r²SCAN run on Sc3Si2N3O4 [I-4m2], under an applied pressure of 7.5 GPa finished: mean atomic volume = 9 A^3/atom
PET-OMAD-S (machine-learned potential) run on 3C-SiC [F-43m] finished: mean atomic volume = 10 A^3/atom; vs measured: volume 10.35 Å³/atom (diffraction)
PET-OMAD-S+D3(BJ) (machine-learned potential) run on In4SeS3 [P-3m1] finished: mean atomic volume = 25 A^3/atom
rev-vdW-DF2 run on BiSnCuAg [P3m1] finished: mean atomic volume = 23 A^3/atom
PBE run on TiRh [P4/mmm], +2.4% biaxial strain in the (001) plane finished: mean atomic volume = 15 A^3/atom; vs measured: unstrained TiRh (P4/mmm): volume 14.60 Å³/atom (diffraction)
PBEsol run on PbCaPBr [Pmm2] finished: mean atomic volume = 37 A^3/atom
LDA run on TiLiO2 [R-3m] finished: mean atomic volume = 11 A^3/atom
PBE run on KCrF3 [C2/m], -1.6% biaxial strain in the (001) plane finished: mean atomic volume = 15 A^3/atom; vs measured: unstrained KCrF3 (C2/m): volume 14.55 Å³/atom (diffraction)
PBEsol run on NaBiZr2O6 [R3], -1% biaxial strain in the (10-10) plane finished: mean atomic volume = 13 A^3/atom
PBEsol run on Zr2Fe2AsI [R3m], at 5 GPa finished: mean atomic volume = 17 A^3/atom
PBE run on Ga3SbS4 [I4/mmm], -1.5% isotropic strain within the (001) plane finished: mean atomic volume = 20 A^3/atom
MACE-MPA-0 (machine-learned potential) run on Zn2PbSb [Pm] (remark: doubtful) finished: mean atomic volume = 23 A^3/atom
MACE-MPA-0 (machine-learned potential) run on SnZrC2 [P-4m2] finished: mean atomic volume = 16 A^3/atom
PBEsol run on PtIr3Cu6 [P-6m2], +2.4% isotropic strain within the (0001) plane finished: mean atomic volume = 13 A^3/atom
PBE+D3(BJ) run on GaS [P63mc] finished: mean atomic volume = 22 A^3/atom; vs measured: GaS (P63/mmc): volume 21.57 Å³/atom (diffraction)
GFN1-xTB (tight binding) run on AlGaAs2 [Pmn21] finished: mean atomic volume = 23 A^3/atom
revPBE run on AlAgPtRu [F-43m] finished: mean atomic volume = 16 A^3/atom
PBE run on Al2PAs [R3m], under an applied pressure of 1 GPa finished: mean atomic volume = 22 A^3/atom
vdW-DF run on CoFeSi4 [R-3m], ε_[1-100] = -2.4%, uniaxial finished: mean atomic volume = 13 A^3/atom
PBEsol run on Sc2AgNaS4 [C2/m], under an applied pressure of 1 GPa finished: mean atomic volume = 19 A^3/atom
PBEsol run on NbTa3O10 [Amm2], ε_[100] = +1.5%, uniaxial finished: mean atomic volume = 17 A^3/atom
PBE run on WZrC2 [P-6m2], +2% isotropic strain within the (0001) plane finished: mean atomic volume = 12 A^3/atom
revTPSS run on CdCs2Se2O6 [R-3m] finished: mean atomic volume = 19 A^3/atom; vs measured: volume 18.52 Å³/atom (298 K, diffraction)
PET-OMat-S (machine-learned potential) run on Nb2Cr2C3Si [P3m1], +0.5% isotropic strain within the (0001) plane finished: mean atomic volume = 11 A^3/atom
PBEsol run on BaNbO3 [P63/mmc] finished: mean atomic volume = 14 A^3/atom; vs measured: BaNbO3 (Pm-3m): volume 13.18 Å³/atom (diffraction)
PET-MAD-S 1.6 (machine-learned potential) run on WZrO5 [Pm], -4.5% isotropic strain within the (100) plane finished: mean atomic volume = 13 A^3/atom
SCAN run on Ni9PtMn2 [P4/mmm] finished: mean atomic volume = 11 A^3/atom
LAK run on SiGe3 [P-4m2] finished: mean atomic volume = 23 A^3/atom
PBE run on Ni6PtFe [P4/mmm], ε_[110] = +3%, uniaxial finished: mean atomic volume = 12 A^3/atom
MACE-MPA-0 (machine-learned potential) run on PtCo2Fe3 [P-3m1] finished: mean atomic volume = 13 A^3/atom
PBE run on Pt3Ge [C2/m] finished: mean atomic volume = 16 A^3/atom
PET-OMat-S (machine-learned potential) run on InGa5N6 [C2/m] finished: mean atomic volume = 10 A^3/atom